Simulation summary

With GGA-PBE, we obtain for trigonal InSbSe₂ (P3m1) a volume of 41 Å³/atom.

With GGA-PBEsol, we obtain for rhombohedral LiAgCl₂ (R3̄m) a mean electron effective mass of 0.37 m_e.

With SevenNet-0 (machine-learned potential), we obtain for rhombohedral Ni₂AuFe (R3̄m) a lowest optical phonon at the zone centre (negative if imaginary) of 27.58 cm⁻¹.

Calculations on LaBiGa2O6 (R3) with GGA-PBE yield a density of 7.843 g/cm³, a mean distance to the nearest neighbour of 2.067 Å, a lattice constant a of 5.598 Å, a lattice constant c of 13.65 Å and a mean distance from the La site to its 6 nearest neighbours of 2.540 Å.

With GGA-PBEsol, we obtain for trigonal In₃PAs₂ (P3m1) (remark: doubtful) a shear modulus (Hill average) of 26.15 GPa, a Young's modulus (Hill average) of 68.34 GPa, an elastic constant C11 of 98.00 GPa, an elastic constant C12 of 44.86 GPa, an elastic constant C13 of 33.51 GPa and an elastic constant C33 of 110.7 GPa.

With GGA-PBE, we obtain for orthorhombic silicon carbide (Amm2) ((001) plane strained biaxially by +1%) an energy relative to the unstrained cell of 2.568 meV/atom and a mean in-plane stress, positive in tension of 3.597 GPa.

Calculations on demicheleite-(Cl) (bismuth sulfochloride) (+3% axial strain in the [001] direction) with PBE+D3(BJ) yield a volume of 26 Å³/atom. As measured, unstrained BiSCl (Pnma) has a volume of 25.33 Å³/atom (diffraction).

With GGA-PBE, we obtain for monoclinic Cd₂Au₃Pd₂Si₃ (P2/m) (remark: doubtful) a density of states within about 0.2 eV of the Fermi level of 0.352 states/eV per atom.

With r²SCAN, we obtain for ZrTaNb4N6 (C2/m) (+2% biaxial strain in the (100) plane) a volume of 11 Å³/atom.

Calculations on CdZrO3 (Pm-3m) with r²SCAN yield a lattice constant a of 4.104 Å, a density of 6.047 g/cm³ and a mean distance to the nearest neighbour of 2.222 Å.

With PBE+D3(BJ), we obtain for cubic gallium selenide (F4̄3m) a theoretical band gap of 0.0 eV. Experiment gives GaSe (phase not stated) a band gap of 2.02 eV (298 K).

Calculations on tetragonal potassium orthovanadate (I4̄2m) (pressurized to 4 GPa) with GGA-PBEsol yield a volume of 18 Å³/atom. In experiments on K3VO4 (I-42m) at ambient pressure, the volume is 17.82 Å³/atom (diffraction).

With HSE, we obtain for orthorhombic Na₅RbS₆ (Amm2) ((010) plane strained biaxially by -1.5%) a theoretical smallest direct gap of 2.892 eV.

With GGA-PBEsol, we obtain for trigonal TiCrHfN₃ (P3m1) (remark: not the ground state) a density of 9.158 g/cm³, a mean distance to the nearest neighbour of 2.107 Å, a lattice constant a of 3.065 Å, a lattice constant c of 7.139 Å and a mean distance from the Cr site to its 6 nearest neighbours of 2.074 Å.

Calculations on orthorhombic ordered Ta₁.₅Nb₀.₅O₅ (Pmm2) ((100) plane strained biaxially by +1%) with GGA-PBEsol yield a mean electron effective mass of 0.55 m_e.

With DFT-LDA, we obtain for TiAu2 (I4/mmm) (-0.8% biaxial strain in the (001) plane) a density of states within about 0.2 eV of the Fermi level of 0.721 states/eV per atom, a mean Fermi velocity of 1.679 10⁵ m/s and a largest spin moment on one atom of 0.000 μB.

With LAK, we obtain for HgZrH6 (R-3m) a density of states within about 0.2 eV of the Fermi level of 0.212 states/eV per atom.

Calculations on trigonal Sn₃Se₂Te (P3̄m1) with GGA-PBE yield a shear modulus (Hill average) of 28.07 GPa, a Young's modulus (Hill average) of 69.86 GPa, an elastic constant C11 of 81.14 GPa, an elastic constant C12 of 22.44 GPa, an elastic constant C13 of 33.74 GPa and an elastic constant C33 of 68.10 GPa.

Calculations on triclinic SnGe₂Te₂Se (P1) with HSE06@PBE yield a theoretical band gap of 0.5 eV.

Calculations on rhombohedral Pt₃TeO₆ (R3) with GGA-PBE yield a volume of 14 Å³/atom.

With GGA-PBE, we obtain for a two-dimensional crystal of antimony telluride (both in-plane lattice constants changed by +1%) a mean distance to the nearest neighbour of 3.057 Å, a height between the outermost atoms of 7.330 Å, a shortest distance from Sb to its first shell of neighbours of 3.023 Å and a longest distance from Sb to its first shell of neighbours of 3.194 Å.

With GGA-PBE, we obtain for tetragonal titanium dioxide (P4₂/nmc) (constrained to the HfO₂ lattice) (remark: without LO-TO splitting) a highest zone-center phonon frequency of 563 cm-1. Experimentally, unstrained TiO2 (rutile, P42/mnm) has a highest zone-centre phonon of 826 cm⁻¹ (B2g, highest Raman-active mode).

Calculations on monoclinic Sb₂FeAlO₆ (C2/m) with GGA-PBEsol (remark: doubtful) yield a net magnetic moment of 0.2 μB/atom.

With HSE06@PBE, we obtain for CaPbSn2O6 (P4/mmm) a theoretical band gap of 3.4 eV.

With GGA-PBEsol, we obtain for Cs4BaBr6 (R-3c) (+1.2% uniaxial strain along [11-20]) a theoretical band gap of 4.5 eV.

Calculations on orthorhombic Si₂CN₄ (Aea2) ((001) plane strained biaxially by +2.4%) with GGA-PBEsol yield an energy relative to the unstrained cell of 19.43 meV/atom and a mean in-plane stress, positive in tension of 9.607 GPa.

Calculations on tetragonal AlCuNiTi (P4mm) with GGA-PBEsol yield a net magnetic moment of 0.1 μB/atom.

With GGA-PBE, we obtain for a two-dimensional crystal of GaTeCl an ionization energy of 6.7 eV.

Calculations on hexagonal dimanganese phosphide (P6̄2m) (magnetic ordering: ferromagnetic) with WC yield a spin polarisation near the Fermi level of 33.80 % and a largest spin moment on one atom of 2.403 μB. Experimentally, Mn2P (hexagonal, P-62m) has an ordered moment of 0.02 μB (for Mn, 4.2 K, Mn I site).

With GGA-PBE, we obtain for monoclinic VCa₂TeO₆ (C2/m) a density of 4.657 g/cm³, a mean distance to the nearest neighbour of 2.057 Å, a lattice constant a of 9.604 Å, a lattice constant b of 5.630 Å, a lattice constant c of 5.638 Å and a β of the conventional cell of 123.9 °.

With Tersoff (force field), we obtain for orthorhombic Ge₂Si (Imma) a volume of 22 Å³/atom.

Calculations on trigonal AlScYN₃ (P3m1) (+1.6% axial strain in the [11̄00] direction) with DFT-LDA (remark: doubtful) yield a mean electron effective mass of 0.28 m_e.